monoclinic Zr4Cu4Si3Ge (space group #6) was studied in WC, where its electronic density of states near the Fermi level (within about 0.4 eV) equals 0.453 states/eV per atom.
In the lab, unstrained SnO2 (P42/mnm) shows a refractive index of 2 (at 589 nm). columbite-type SnO2 (-4.5% biaxial strain in the (100) plane, other dimensions held) was studied in HSE06+BSE, where its reflectance at 589 nm equals 11.09 % and its 589 nm refractive index equals 1.998.
hexagonal MnAl6Ga2 (space group #189) was studied in HSE06, where its electronic density of states near the Fermi level (within about 0.2 eV) equals 0.268 states/eV per atom.
triclinic C10H12P2O4 (space group #2) (at 2 GPa) was studied in r2SCAN+D3(BJ), where its CBM effective mass equals 1.35 m_0.
hexagonal GeCN2 (space group #194) was studied in HSEsol, where its calculated band-gap energy equals 0.77 eV.
As measured, unstrained Nb5Se4 (I4/m) has a band gap of 0 eV (a metal, no gap). Nb5Se4 (space group I4/m) (+1% biaxial strain in the (110) plane) was studied in PBEsol, where its calculated band-gap energy equals 0.00 eV.
Within MACE-MPA-0 (machine-learned potential), rhombohedral Al5NAs2Sb2 (space group #160) is found to have an atomic volume of 23.0 A^3/atom.
Measurements on C2H6Br2SSe (P21/c) at ambient pressure find a volume of 14.88 Å³/atom (100 K, diffraction). Within r2SCAN+D3(BJ)-ATM, monoclinic C2H6Br2SSe (space group #14) (at 0.5 GPa) is found to have an atomic volume of 14.5 A^3/atom.
Within LDA, tetragonal Mn3CoNi4 (space group #123) (remark: doubtful: it includes the strain energy of another functional's geometry) is found to have a formation enthalpy of 0.06 eV per atom.
Within r²SCAN, tetragonal Ta7NbAu4 (space group #107) is found to have an electronic density of states near the Fermi level (within about 0.4 eV) of 0.654 states/eV per atom.
In the lab, BaMnSb2 (I4/mmm) shows a volume of 31.22 Å³/atom (diffraction). Within LDA, BaMnSb2 (space group P4/nmm) is found to have an atomic volume of 27.6 A^3/atom.
tetragonal AgCu2AsSe4 (space group #111) was studied in HSE12s, where its electronic density of states near the Fermi level (within about 0.2 eV) equals 0.452 states/eV per atom.
Within r2SCAN50, monoclinic C11H7N (space group #4) (+2.25% biaxial strain in the (001) plane, other dimensions held) is found to have a calculated band-gap energy of 5.77 eV.
Within HSE06, trigonal VZrS2Se2 (space group #164) is found to have a largest local magnetic moment (spin contribution) of 1.378 μ_B.
Cu2MnSiS3Se (space group Cm) was studied in PBEsol+SOC, where its magnetic moment per atom equals 0.62 Bohr magnetons per atom.
orthorhombic VPdSi (space group #62) was studied in AM05 (remark: doubtful: it includes the strain energy of another functional's geometry), where its formation enthalpy equals -0.58 eV per atom.
CdAl2HfO6 (space group P-6m2) was studied in PBEsol, where its atomic volume equals 12.2 A^3/atom.
Within r²SCAN, Ag3Pd2Sn (space group C2) (at 5 GPa) is found to have a distance from Pd to its farthest first-shell neighbor of 2.910 Å and a relative volume change of -3.675 %.
rhombohedral In4Al3P4As3 (space group #160) (at 1.5 GPa) was studied in r²SCAN, where its atomic volume equals 24.0 A^3/atom.
tetragonal GdSH (space group #129) (at 2 GPa) was studied in BEEF-vdW, where its largest local magnetic moment (spin contribution) equals 6.758 μ_B.
monoclinic W2TiS5Te (space group #8) (-0.5% biaxial strain in the (001) plane) was studied in PET-OMat-S+D3(BJ) (machine-learned potential), where its atomic volume equals 18.9 A^3/atom.
orthorhombic SrLi2Pd (space group #63) was studied in HSE06, where its formation enthalpy equals -0.38 eV per atom.
orthorhombic TiSiO4 (space group #47) was studied in PBEsol, where its distance from Ti to its farthest first-shell neighbor equals 1.994 Å.
rhombohedral InBO3 (space group #167) (on the lattice of FeBO3) was studied in r²SCAN, where its CBM effective mass equals 0.52 m_0.
triclinic C18H4F4N4S4 (space group #2) (at 3 GPa) was studied in r2SCAN+rVV10, where its CBM effective mass equals 1.41 m_0.
monoclinic Ir2Sn2SeS (space group #7) (-1.2% biaxial strain in the (010) plane) was studied in HSE06, where its atomic volume equals 19.0 A^3/atom.
Ta3W2Mo (space group Cmmm) (+0.5% biaxial strain in the (100) plane) was studied in r²SCAN, where its atomic volume equals 16.8 A^3/atom.
hexagonal Ga4Se3S (space group #186) (at 4.5 GPa) was studied in HSE06+D3, where its calculated direct gap Eg,dir equals 2.080 eV.
orthorhombic La2FeO4 (space group #69) was studied in r²SCAN, where its atomic volume equals 13.6 A^3/atom.
WRu4NiAl2 (space group R-3m) (-1.2% biaxial strain in the (10-10) plane) was studied in r²SCAN, where its atomic volume equals 13.3 A^3/atom.
tetragonal Ti2Fe2In (space group #127) was studied in r²SCAN (remark: doubtful), where its electronic density of states near the Fermi level (within about 0.2 eV) equals 0.660 states/eV per atom, its DOS spin polarization near EF equals -3.60 % and its largest local magnetic moment (spin contribution) equals 2.315 μ_B.
tetragonal MgMnCu4Zn2 (space group #123) (+3% biaxial strain in the (100) plane, other dimensions held) was studied in PBEsol, where its electronic density of states near the Fermi level (within about 0.4 eV) equals 0.369 states/eV per atom, its largest local magnetic moment (spin contribution) equals 3.518 μ_B, its E_strained − E_unstrained equals 16.88 meV/atom and its avg. in-plane stress (+ = tension) equals 6.731 GPa.